formula; symmetry; case; functional; V/N [Å³/atom]; experimental value
Sn₃TiO₈; Immm, #71; -; DFT-HSE06; 11.6; -
PtNi4; I4/m; -1.5% uniaxial strain along [110]; DFT-HSE06; 12.4; -
SrCdAgSn2; I-4m2; -; DFT-PBEsol; 25.9; -
Al2PAs; P3m1; +1.2% biaxial strain in the (0001) plane; DFT-HSE06; 22.0; -
Mg₂AsCl; P4/mmm, #123; -; rSCAN; 20.1; -
GeTe₂; P2₁/c, #14; under 3 GPa pressure; HSE06+D3(BJ); 27.2; -
GaAl2BAs4; R3m; -; DFT-PBEsol; 20.5; -
Ti₂ZrScP₂; I4mm, #107; -; DFT-r2SCAN; 16.5; -
Cu₂PtNi; C2/m, #12; -; EAM (force field); 12.1; -
Pb₅Sn₃Ir₄; P-43m, #215; -; PET-MAD-S 1.6 (machine-learned potential); 23.4; -
Ti₂HfSiO₈; Cmm2, #35; under 1.5 GPa pressure; DFT-r2SCAN; 10.2; -
Cr6PdPtN2; Fm-3m; -; DFT-HSE06; 10.9; -
ReW₂; Cmmm, #65; -; PET-OMat-S (machine-learned potential); 15.8; -
GeSnS₄; I-4, #82; -; PET-MAD-S 1.6 (machine-learned potential); 26.3; -
In₃Ni₂; P-3m1, #164; +2% isotropic strain within the (11-20) plane; r²SCAN+rVV10; 17.8; unstrained In3Ni2 (P-3m1): volume = 17.65 Å³/atom (diffraction)
Ga₄PtCu₃; P4/mmm, #123; -; DFT-HSE06; 14.2; -
CsCuCdS2; Cmme; -; BEEF-vdW; 29.2; -
NbHf₃C₄; P4/mmm, #123; -; PET-MAD-S 1.6 (machine-learned potential); 12.1; -
TiSr₂O₄; Pbam, #55; -; DFT-r2SCAN; 13.8; TiSr2O4 (I4/mmm): volume = 13.58 Å³/atom (diffraction)
InSe; C2/m, #12; -; MACE-MPA-0+D3(BJ) (machine-learned potential); 29.0; -
Pd₃Te₂; R32, #155; -; revTPSS; 20.8; -
Cd₂MgBeTe₄; P-42m, #111; +0.8% isotropic strain within the (001) plane; DFT-PBEsol; 30.7; -
ScSbSeTe₂; C2/m, #12; -; r²SCAN+D3(BJ); 30.0; -
InAlPAs; Pmm2; -; GFN1-xTB (tight binding); 24.1; -